DFT results

Compound	Space group	Case	Method	Remark	Result	observed
Sn₂PtSe₅S	Cm, #8	-	HSE06+D3	-	calculated Eg 1.40 eV	-
MgBeSe₂	Cm, #8	-	HISS	-	calculated Eg 4.05 eV	-
TiRh3	Pm-3m	-	WC	-	DOS near EF (about ±0.4 eV) 0.911 states/eV per atom	-
FePt₂Ni	P4/mmm, #123	Mn replacing Ni, 1 in 8	r²SCAN	-	DOS near EF (about ±0.4 eV) 0.643 states/eV per atom; spin polarization ratio near the Fermi energy -56.65 %; total spin magnetic moment of the cell 44.11 μB; largest atomic spin magnetic moment 3.986 μB	-
Cu₁₀In₅B₅As₂S₁₈	P1, #1	middle pair	GGA-PBEsol	-	pairwise interaction energy ΔE_int (positive = repulsive) -0.318 eV	-
TaMoSe₄	C2/m, #12	-	rev-vdW-DF2	-	E_f -0.74 eV/atom	-
PdNi₇GeSi₇	Pm, #6	-	HSE	-	DOS near EF (about ±0.4 eV) 0.212 states/eV per atom	-
SrCa₂PbTe₄	P2/m, #10	neutral H in an interstitial position, 32-atom cell	HSE	-	calculated E_gap (HOMO-LUMO) 0.967 eV; total spin magnetic moment of the cell 1 μB; largest atomic spin magnetic moment 0.321 μB	-
AgAu₅In₂	C2, #5	-	r²SCAN	-	volume per atom 18.4 Å3/atom	-
Hg₂Zn₃Se₄Te	R3m, #160	neutral vacant Zn site (next to 4 Se), 40-atom cell, from the pure elements	SevenNet-l3i5 (machine-learned potential)	-	defect formation enthalpy ΔHf 2.36 eV	-
Zr₄Co₃NiBi₄	P4̄3m, #215	-	r²SCAN	-	volume per atom 19.8 Å3/atom	-
V₂MoAl	P4₂/mmc, #131	W replacing Mo, 12.5% W	HSE	-	DOS near EF (about ±0.4 eV) 0.707 states/eV per atom	-
(110) CuAsO₄ surface	I4₁md, #109	9.0 Å film	TM	doubtful: it includes the strain energy of another functional's geometry	surface energy per unit area 0.59 J m-2	-
(100) MgGa₂SiN₄ surface	I4̄2m, #121	9.1 Å film	PBEsol+D3(BJ)	doubtful: it includes the strain energy of another functional's geometry	surface energy per unit area 3.82 J m-2	-
(112̄0) In₄GaAs₃Sb₂ surface	R3m, #160	8.7 Å film	GGA-PBEsol	-	surface energy per unit area 0.42 J m-2	-
LaCu₂GeSi	I4mm, #107	Al replacing Si, 1 in 5	HSE	-	substitution energy 0.47 eV	-
(001) Y₂Pt₂In₃ surface	C2/m, #12	20.3 Å film	v2-sregTM	-	DOS near EF (about ±0.2 eV) 0.636 states/eV per atom	-
KBiSSe	Cm, #8	-	GW (G0W0 from PBEsol)	-	calculated Eg 1.94 eV	-
Sc₆SbAs₃S₂	P1̄, #2	W replacing Sc (next to 3 As, 2 S and 1 Sb), 1 in 18	r²SCAN	doubtful: the result may have an error that comes from the set-up or the analysis	⟨dNN⟩ (dopant site, 6-fold coordination) 2.722 Å	-
Cs2MnF5	P4/mmm	-	HSE	not the ground state	calculated widest band gap in the vicinity of the Fermi level 3.322 eV; calculated E_gap (HOMO-LUMO) 3.322 eV; largest atomic spin magnetic moment 3.477 μB	-
Y4TeS4	P-1	-	r²SCAN	-	DOS near EF (about ±0.4 eV) 0.370 states/eV per atom	-
Sc₅GeSeS₄	C2/m, #12	-	GGA-PBEsol	-	E_f -1.79 eV/atom	-
Ni2CuTe4S2	Cm	-	r2SCAN+rVV10	doubtful: it includes the strain energy of another functional's geometry	mixing energy relative to Ni₂CuTe₆ and Ni₂CuS₆ in the C2/m structure 28.70 meV/atom	-
(001) NbMoSi surface	Pnma, #62	16.1 Å film	HSE	doubtful: it includes the strain energy of another functional's geometry	surface energy per unit area 2.67 J m-2	-
(001) Ir₂O₂F₃ surface	C2/c, #15	10.8 Å film	r²SCAN	-	electron work function 6.02 eV	-
HfTi₅C₃	C2/m, #12	neutral vacant Hf site, 36-atom cell	r2SCAN+D3(BJ)-ATM	-	DOS near EF (about ±0.4 eV) 0.671 states/eV per atom	-
(101) ordered PbS₀.₅Se₀.₅ surface	P4/nmm, #129	12.3 Å film	HSE03	-	calculated lowest direct band-gap energy E_dir 1.179 eV	bulk PbS0.5Se0.5 (alloy, Fm-3m): band gap = 0.33 eV (300 K)
Mg4La2PtAg	Amm2	(010) surface, 8.8 Å film	HISS	-	DOS near EF (about ±0.2 eV) 0.565 states/eV per atom	-
SrLaRu₂Ge₂	P4mm, #99	neutral vacant Ru site, 24-atom cell, from the pure elements	GGA-PBEsol	-	defect formation enthalpy ΔHf 1.27 eV	-
Nb₆MoRu	Pm3̄, #200	-	AM05	-	DOS near EF (about ±0.4 eV) 1.002 states/eV per atom	-
BaLaAuTe₃	P2₁/m, #11	neutral Au antisite on the Te site (next to 1 Au), 24-atom cell	HSE	-	calculated widest band gap in the vicinity of the Fermi level 0.703 eV; calculated E_gap (HOMO-LUMO) 0.000 eV	-
Pd₂FePt₃Co₂Ni₂	I4mm, #107	-	PBEsol+DMFT	-	largest paramagnetic-state d-shell local moment at long times 2.607 μB; largest unscreened (instantaneous) d-shell local moment 2.832 μB	-